Computed values

Ba2SiO4 (barium orthosilicate) (Fddd) by rigid-ion Morse (force field) → average volume per atom 17.8 Å³ per atom; vs observed: Ba2SiO4 (Pnma): volume 15.84 Å³/atom (diffraction)
BaVZnF6 (P312) by DFT (PBEsol) (remark: without LO-TO splitting) → ω_max(Γ) 427 cm⁻¹
ordered Mg0.5Cd0.5O (R-3m) by revM06 → calculated minimum direct energy gap 5.475 eV
normal spinel zinc orthostannate, lattice fixed to that of Zn2PbO4 by OFR2 → calculated minimum direct energy gap 0.333 eV
NbCoPtSi2 (I-4m2) by HSE12 → calculated Eg 0.00 eV
tetragonal lead titanium oxide (P4mm) by DSH → calculated Eg 3.59 eV
MnCo5Ni2 (I4/mmm), on the lattice of MnCo5Pt2 by WC → mean density of states in a window of roughly ±0.2 eV centred on EF 1.154 states/eV per atom, spin polarisation in the vicinity of the Fermi level -64.93 %, largest local magnetic moment (spin contribution) 3.174 Bohr magnetons
BaZrAsPO8 (Cm), biaxially strained by -2.4% in the (001) plane by HSE06+BSE → binding energy E_bind of the lowest momentum-direct exciton 1.207 eV, EX (lowest bright state) 5.016 eV, refractive index at 589 nm including excitonic effects 1.849
Y2VCu3 (R-3m), lattice fixed to that of Y2VIr3 by HSE12s → calculated Eg 0.00 eV
Cs2YbCl4 (I4/mmm), biaxially strained by +0.75% in the (001) plane by DFT (r2SCAN) → softest optical mode frequency at q = 0 (negative if unstable) 37.27 cm⁻¹
Ta2Ti3Ni (R-3m) by DFT (PBEsol) (remark: without LO-TO splitting) → ω_max(Γ) 387 cm⁻¹
RbSbF6 (Fm-3m) by DD-PBE0 → calculated minimum direct energy gap 13.34 eV
Sr2Au2Zn3Si3 (C2) by hybrid DFT (HSE06) → calculated Eg 0.00 eV
Cu2SnSb (R3m), on the lattice of Au2SnSb by r²SCAN+SOC (remark: doubtful: a control may not isolate what it is meant to, or may not be quite as described) → mean density of states in a window of roughly ±0.2 eV centred on EF 0.428 states/eV per atom, average Fermi velocity 6.847 10⁵ m/s
Nowotny–Juza lithium zinc phosphide by GW (G₀W₀@PBE) → calculated minimum direct energy gap 2.452 eV
Al2S3 (P3m1) by PBEsol on HSE06 bands with spin–orbit coupling → μn (directional avg., T = 300 K) 95.52 cm2/V·s, electron mobility (⊥ c, 300 K) 113.0 cm2/V·s, electron mobility along the c axis at 300 K 60.56 cm2/V·s
AlZrTa (Cmme) by WC → mean density of states in a window of roughly ±0.2 eV centred on EF 1.043 states/eV per atom
ordered Mg0.5Hg0.5O (R-3m), +1% axial strain in the [1-100] direction by DFT (r2SCAN) → calculated minimum direct energy gap 2.743 eV
BaLaIr2Ge2 (P4mm) by PET-OMAD-S (machine-learned potential) → Hill shear modulus 38.97 GPa, E_Hill 96.89 GPa, single-crystal elastic constant C11 151.5 GPa, single-crystal elastic constant C12 43.59 GPa, single-crystal elastic constant C13 38.88 GPa, single-crystal elastic constant C33 66.73 GPa
TiSi4C5 (I-4), +2.4% biaxial strain in the (001) plane by r²SCANh → calculated minimum direct energy gap 2.961 eV
Cs3Au2I (P4/mmm) by DFT (r2SCAN) → a 4.412 Å, lattice parameter c 13.14 Å, ρ 5.970 g/cm^3, nearest-neighbor distance averaged over all atoms 3.784 Å
AgAlS2 (P3m1), +0.5% biaxial strain in the (10-10) plane by hybrid DFT (HSE06) → average volume per atom 18.5 Å³ per atom; vs observed: unstrained AgAlS2 (P3m1): volume 18.14 Å³/atom (diffraction)
AgAlTe2 (silver aluminium telluride) (P3m1) by DFT (PBEsol) → average volume per atom 26.1 Å³ per atom; vs observed: AgAlTe2 (I-42d): volume 29.31 Å³/atom (diffraction)
LiBa2NbO6 (Fm-3m) by DFT (PBEsol) (remark: doubtful: a missing or small moment may come from starting with too little spin, or none) → resistivity ρ at 300 K 148.3 μΩ cm
CuIn3N2S2 (P-4m2) by DFT (r2SCAN) (remark: without LO-TO splitting) → ω_max(Γ) 514 cm⁻¹
VCrIr3Mn3 (P-6m2) by r²SCAN-L → calculated Eg 0.00 eV
Ti5NbAl2C4 (P3m1) by hybrid DFT (HSE06) → enthalpy of formation -0.91 eV per atom
MgSnBr6 (R-3), -1.5% biaxial strain in the (0001) plane by DFT (PBEsol) → average volume per atom 27.5 Å³ per atom
CaGe3S4 (Pm), -2.4% biaxial strain in the (010) plane by evGW0@r²SCAN → calculated minimum direct energy gap 0.890 eV
MoFeCoPb (F-43m) by hybrid DFT (HSE06) → mean density of states in a window of roughly ±0.2 eV centred on EF 0.642 states/eV per atom, spin polarisation in the vicinity of the Fermi level -25.30 %, largest local magnetic moment (spin contribution) 2.835 Bohr magnetons
B3N2P (Imm2), biaxially strained by +1.2% in the (100) plane by AM05 → average volume per atom 7.8 Å³ per atom
VB (vanadium monoboride) (I4_1/amd) by SCAN+rVV10 → mean density of states in a window of roughly ±0.2 eV centred on EF 0.320 states/eV per atom, relative energy vs. the Cmcm polymorph 9.08 meV per atom